Crystal & Space group & Case & Theory & Remark & Theoretical band-gap energy [eV] & measured \\
\hline
C7H10O5 & P21 & at 6 GPa & HSE06+D3(BJ) & - & 6.08 & - \\
CuCo & Pmma & - & DFT-HSE06 & - & 0.00 & - \\
FeAsO4 & I41/a & at 6 GPa & DFT-HSE06 & - & 3.30 & - \\
Pb2Y2ZnW2O12 & R-3 & - & DFT (LDA) & - & 2.50 & - \\
delafossite PdCoO$_2$ & - & sheared by +1.2% between the [1$\bar{1}$00] and [0001] axes & DFT-PBEsol & - & 0.00 & unstrained PdCoO2 (R-3m): band gap = 0 eV (a metal, no gap) \\
TiTaFeCo & F$\bar{4}$3m & biaxially strained by -3% in the (001) plane, cell otherwise fixed & DFT-PBEsol & - & 0.00 & - \\
Lu$_3$Cu$_3$SeS$_5$ & P31m & sheared by +3% between the [1$\bar{1}$00] and [11$\bar{2}$0] axes & DSH & doubtful: the k-points may have missed a band edge, or a crossing of bands & 2.90 & - \\
ordered Zr$_{0.5}$Ti$_{2.5}$C$_2$ & P3m1 & - & HSE12s & - & 0.00 & - \\
ZrNi$_4$S$_4$ & I$\bar{4}$2m & - & DFT-HSE06 & - & 0.00 & - \\
Ti3V3C4 & P3m1 & - & mBEEF & - & 0.00 & - \\
MgCoNi$_2$B & P4/mmm & - & DFT-r2SCAN & - & 0.00 & - \\
AgGe$_2$Te$_3$ & C2/c & (010) in-plane biaxial strain of +1% & DFT (LDA) & - & 0.00 & - \\
ordered AgTe$_{0.25}$Se$_{0.25}$S$_{1.5}$ & P1 & - & DFT-HSE06 & - & 2.26 & - \\
CoFCl & P2$_1$/m & ↑↓↑↓ spin order & B3PW91 & - & 4.00 & - \\
TlNO2 & P3121 & +2.4% biaxial strain in the (0001) plane & RS-DDH & - & 4.02 & - \\
Ba$_4$Co & Pm$\bar{3}$m & - & HISS & - & 0.00 & - \\
LaBiO$_3$ & P$\bar{3}$m1 & same cell size and shape as YBiO$_3$ & DFT-r2SCAN & - & 2.89 & - \\
Sn$_3$S$_3$Se$_2$Te & P3m1 & (0001) in-plane biaxial strain of -0.8% & r2SCAN+D3(BJ) & - & 0.00 & - \\
C5FeO5 & C2/c & at 0.5 GPa & DFT (LDA) & - & 3.55 & - \\
ordered Mg$_{0.25}$Hg$_{0.75}$S$_{0.5}$Se$_{0.5}$ & R3m & (0001) in-plane biaxial strain of +2% & DFT-HSE06 & - & 0.47 & - \\
CuGeOS & P4/nmm & - & DFT (LDA) & - & 0.00 & - \\
Al$_3$BNP$_3$ & Cm & biaxially strained by +2% in the (010) plane, cell otherwise fixed & revM06 & - & 2.17 & - \\
Cr5Ni & Cmmm & - & DFT-r2SCAN & doubtful & 0.00 & - \\
zirconium triselenide (ZrSe$_3$) & Cmcm & - & HSE06+D3(BJ) & - & 1.02 & ZrSe3 (ZrSe3 type, P21/m): optical gap = 1.25 eV \\
indium oxide (In$_2$O$_3$) & Pbcn & sheared by +2.4% between the [001] and [010] axes & DFT (LDA) & - & 0.93 & unstrained In2O3 (cubic, Ia-3): band gap = 2.6 eV (indirect, forbidden) \\
NiAu$_2$ & C2/m & under 16 GPa & DFT-PBEsol & - & 0.00 & - \\
La$_{12}$CoAuIn$_4$ & P$\bar{6}$2m & - & DFT-PBEsol & - & 0.00 & - \\
Nb2GeO6 & C2/c & on the lattice of Nb2SnO6 & evGW0@r2SCAN & - & 3.43 & - \\
Sc$_3$As$_2$S & P$\bar{3}$m1 & - & DFT-HSE06 & - & 0.00 & - \\
MgPtNiIn & F$\bar{4}$3m & under 8 GPa & PBEsol+DMFT & - & 0.00 & - \\
Co$_2$FePtNi$_4$Pd$_4$ & P1 & - & DFT-HSE06 & - & 0.00 & - \\
Na7Ag5Sb4O16 & P2 & - & DFT-HSE06 & - & 1.88 & - \\